Formula	Symmetry	Method	V/N [Å³ per atom]	lab value
Lu4Hf3N4S6	Pm	HSE06	18.4	-
SrRhF6	R-3	r2SCAN	15.5	-
trigonal BaFe2O4	P31m, trigonal	r²SCAN+U	15.8	BaFe2O4 (Cmc21): volume 15.47 Å³/atom (diffraction)
CoV2O6	C2/m	PBE	13.3	CoV2O6 (C2): volume 11.12 Å³/atom (diffraction)
trigonal Cd3O(OH)4	P-3m1, trigonal	r²SCAN+D3	10.4	-
monoclinic As2TeSe2	C2, monoclinic	rev-vdW-DF2	27.2	-
CsAlCr2Se4	F222	PBE	32.2	-
NaIr2Ge2	I4/mmm	r2SCAN	17.6	-
orthorhombic La2Cu2Tl	Cmmm, orthorhombic	PBE	25.1	-
triclinic Ba4TiGe3O12	P1, triclinic	HSE06	17.3	-
trigonal BaZnSbH	P3m1, trigonal	PBE	23.8	-
Li3Pd	Fm-3m	r2SCAN	14.5	volume 14.80 Å³/atom (diffraction)
triclinic Na3Fe2N4	P-1, triclinic	r2SCAN	12.9	-
NaMnF3	Cmcm	r²SCAN+U	12.3	NaMnF3 (Pnma): volume 12.76 Å³/atom (diffraction)
LuOCl	P4/nmm	r²SCAN+rVV10	15.8	-
Fe7O10	C2/m	r2SCAN	10.9	-
monoclinic KNaSeF6	P21/m, monoclinic	r2SCAN	16.5	-
orthorhombic CsNaPt	Pnma, orthorhombic	PBE	31.9	-
monoclinic Lu2Mn13O16	C2/m, monoclinic	r²SCAN+U	11.6	-
YBi2O4I	P4/mmm	PBE	18.9	volume 18.14 Å³/atom (diffraction)
rhombohedral TlBr	R-3, rhombohedral	r²SCAN+rVV10	34.4	TlBr (Pm-3m): volume 31.52 Å³/atom (diffraction)
monoclinic CoCrF5	C2/c, monoclinic	r²SCAN+U	12.0	-
cubic Mg2C	Fm-3m, cubic	r²SCAN+rVV10	13.2	-
Na4Fe5O10	P-1	r²SCAN+U	11.1	-